Computed values

We ran DFT-r2SCAN on Ca5VO6 in C2/m and found that its largest atomic moment is 2.26 μB, its magnetisation is 0.00 T and its lead of parallel spins over the best other order is -11 meV per magnetic atom. We ran r2SCAN+U on Sr₂CrWO₆ (strontium chromium tungsten oxide) in C2/m and found that its largest atomic moment is 2.34 μB, its magnetisation is 0.00 T and its lead of parallel spins over the best other order is -90 meV per magnetic atom. We ran r2SCAN+rVV10 on RuVTe3 in P21/m (remark: the magnetic order is undecided) and found that its largest atomic moment is 0.30 μB, its magnetisation is 0.00 T, its size of the spin polarisation at Fermi level is 0.00 % and its lead of parallel spins over the best other order is -1 meV per magnetic atom. When TmMnGe (thulium manganese germanide) in P6̄2m is calculated with DFT-r2SCAN (remark: 4f moments left out), the largest atomic moment is 3.75 μB, the magnetisation is 0.00 T, the size of the spin polarisation at Fermi level is 0.00 % and the lead of parallel spins over the best other order is -17 meV per magnetic atom. When V6Fe7 in R-3m is calculated with DFT-r2SCAN, the largest atomic moment is 2.28 μB, the magnetisation is 0.57 T, the size of the spin polarisation at Fermi level is 24 % and the lead of parallel spins over the best other order is -13 meV per magnetic atom. When Mn₂VGa intermetallic in Fm3̄m is calculated with DFT-r2SCAN, the largest atomic moment is 3.39 μB, the magnetisation is 0.93 T and the size of the spin polarisation at Fermi level is 6 %. In the lab, Mn2VGa (Fm-3m) shows an ordered moment of 1.28 μB (for Mn, with roughly 8% anti-site disorder, at 6 K, by neutron diffraction) and a saturation moment per atom of 0.45 μB (polycrystal, 5 K, SQUID VSM magnetisation). We ran DFT-r2SCAN on UPtGa₅ intermetallic in P4/mmm and found that its largest atomic moment is 2.18 μB, its magnetisation is 0.00 T, its size of the spin polarisation at Fermi level is 0.00 % and its lead of parallel spins over the best other order is -88 meV per magnetic atom. In the lab, it shows an ordered moment of 0.25 μB (tetragonal, for U). When ilmenite-type NiMnO₃ is calculated with r2SCAN+U, the largest atomic moment is 2.57 μB, the magnetisation is 0.25 T and the lead of parallel spins over the best other order is -62 meV per magnetic atom. In experiments on it, the ordered moment is 2.2 μB (for Mn, neutron diffraction) and the saturation magnetisation is 0.126 T (ilmenite, 298 K). We ran DFT-HSE06 on Zn₄Cr₃Sb(P₂O₇)₄ in P1 (remark: the magnetic order is undecided) and found that its largest atomic moment is 3.08 μB, its magnetisation is 0.11 T and its lead of parallel spins over the best other order is -1 meV per magnetic atom. We ran DFT-r2SCAN on Ti₅Ni₂Zn₄ intermetallic in I4/mmm (remark: the magnetic order is undecided) and found that its largest atomic moment is 0.72 μB, its magnetisation is 0.06 T, its size of the spin polarisation at Fermi level is 3 % and its lead of parallel spins over the best other order is -2 meV per magnetic atom. We ran DFT-r2SCAN on La₄Ir₆O₁₉ (lanthanum iridium oxide) in I23 and found that its largest atomic moment is 0.62 μB, its magnetisation is 0.06 T and its lead of parallel spins over the best other order is -8 meV per magnetic atom. We ran DFT-r2SCAN on Ca₂BiMnO₆ (calcium bismuth manganese oxide) in Cmc2₁ and found that its largest atomic moment is 1.47 μB, its magnetisation is 0.16 T and its lead of parallel spins over the best other order is 1 meV per magnetic atom. When Sc₃Mg₃In₂ intermetallic in R3m is calculated with r2SCAN+rVV10, the largest atomic moment is 0.27 μB, the magnetisation is 0.06 T, the size of the spin polarisation at Fermi level is 15 % and the lead of parallel spins over the best other order is 5 meV per magnetic atom. We ran DFT-PBEsol on Ba₇RhTa₁₆O₄₈ (barium rhodium tantalum oxide) in P3̄1m (remark: the magnetic order is undecided) and found that its largest atomic moment is 2.21 μB, its magnetisation is 0.03 T and its lead of parallel spins over the best other order is 0.0 meV per magnetic atom. When CsCl-type VMn is calculated with DFT-r2SCAN, the largest atomic moment is 2.62 μB, the magnetisation is 0.09 T and the size of the spin polarisation at Fermi level is 6 %. We ran DFT-r2SCAN on Co₃GaC (cobalt gallium carbide) in Pm3̄m and found that its largest atomic moment is 0.99 μB, its magnetisation is 0.65 T, its size of the spin polarisation at Fermi level is 2 % and its lead of parallel spins over the best other order is 17 meV per magnetic atom. We ran DFT-HSE06 on Pb3Fe2Te2O12 in Cc and found that its largest atomic moment is 4.03 μB, its magnetisation is 0.00 T and its lead of parallel spins over the best other order is -38 meV per magnetic atom. We ran r2SCAN+rVV10 on YMn2O5 in Pbam and found that its largest atomic moment is 3.13 μB, its magnetisation is 0.00 T and its lead of parallel spins over the best other order is -33 meV per magnetic atom. In the lab, YMn2O5 (phase not stated) shows an ordered moment of 2.78 μB (for Mn, 4.2 K, Mn4+ site, helical order, neutron diffraction). We ran DFT-r2SCAN on Y₃Mg₂Cu₃ intermetallic in Cmcm (remark: the magnetic order is undecided) and found that its largest atomic moment is 0.09 μB, its magnetisation is 0.03 T and its size of the spin polarisation at Fermi level is 7 %. When TaIr₃Al₂ intermetallic in P3̄m1 is calculated with DFT-r2SCAN, the largest atomic moment is 0.58 μB, the magnetisation is 0.26 T, the size of the spin polarisation at Fermi level is 81 % and the lead of parallel spins over the best other order is 24 meV per magnetic atom. We ran DFT-HSE06 on perovskite terbium chromite (remark: 4f moments left out) and found that its largest atomic moment is 2.40 μB, its magnetisation is 0.00 T and its lead of parallel spins over the best other order is -30 meV per magnetic atom. Measurements on TbCrO3 (Pnma) find an ordered moment of 8.38 μB (for Tb, neutron diffraction). We ran r2SCAN+rVV10 on Rb₂TcI₄Br₂ in I4/mmm and found that its largest atomic moment is 2.20 μB, its magnetisation is 0.00 T and its lead of parallel spins over the best other order is -14 meV per magnetic atom. When Rh₇ReSe₃₆Cl₂₄ in P1 is calculated with r2SCAN+rVV10 (remark: the magnetic order is undecided), the largest atomic moment is 1.12 μB, the magnetisation is 0.01 T and the lead of parallel spins over the best other order is 0.0 meV per magnetic atom. We ran DFT-r2SCAN on TiFe₁₄Ga intermetallic in Cmmm and found that its largest atomic moment is 2.82 μB, its magnetisation is 2.07 T and its size of the spin polarisation at Fermi level is 28 %. We ran DFT-r2SCAN on Fe₂Zn intermetallic in P3̄m1 and found that its largest atomic moment is 2.57 μB, its magnetisation is 1.53 T, its size of the spin polarisation at Fermi level is 29 % and its lead of parallel spins over the best other order is 66 meV per magnetic atom. We ran DFT-r2SCAN on Ba₃Ir₂Ga intermetallic in P4/mmm (remark: the magnetic order is undecided) and found that its largest atomic moment is 0.02 μB, its magnetisation is 0.02 T and its size of the spin polarisation at Fermi level is 14 %. When Y₇Cu₁₆TiO₃₂ (yttrium copper titanium oxide) in P1 is calculated with r2SCAN+U (remark: the magnetic order is undecided), the largest atomic moment is 0.64 μB, the magnetisation is 0.02 T and the lead of parallel spins over the best other order is 0.0 meV per magnetic atom. When Mn₂ScO₅ (manganese scandium oxide) in Cmcm is calculated with DFT-r2SCAN, the largest atomic moment is 2.90 μB, the magnetisation is 0.00 T, the size of the spin polarisation at Fermi level is 0.00 % and the lead of parallel spins over the best other order is -39 meV per magnetic atom. We ran r2SCAN+U on Sr₄CuFe₃O₁₂ (strontium copper iron oxide) in P4/mmm and found that its largest atomic moment is 3.39 μB, its magnetisation is 0.55 T, its size of the spin polarisation at Fermi level is 21 % and its lead of parallel spins over the best other order is 35 meV per magnetic atom. We ran DFT-r2SCAN on brezinaite (Cr₃S₄) in C2/m and found that its largest atomic moment is 3.19 μB, its magnetisation is 0.00 T, its size of the spin polarisation at Fermi level is 0.00 % and its lead of parallel spins over the best other order is -11 meV per magnetic atom. In the lab, it shows an ordered moment of 2.3 μB (monoclinic, for Cr, neutron diffraction). When La₅In₃Br (lanthanum indium bromide) in P6₃/mcm is calculated with r2SCAN+rVV10, the largest atomic moment is 0.20 μB, the magnetisation is 0.00 T, the size of the spin polarisation at Fermi level is 0.00 % and the lead of parallel spins over the best other order is -11 meV per magnetic atom. We ran DFT-r2SCAN on ZnNi₂O₄ (zinc nickel oxide) in I4₁/a and found that its largest atomic moment is 0.86 μB, its magnetisation is 0.34 T and its lead of parallel spins over the best other order is 5 meV per magnetic atom.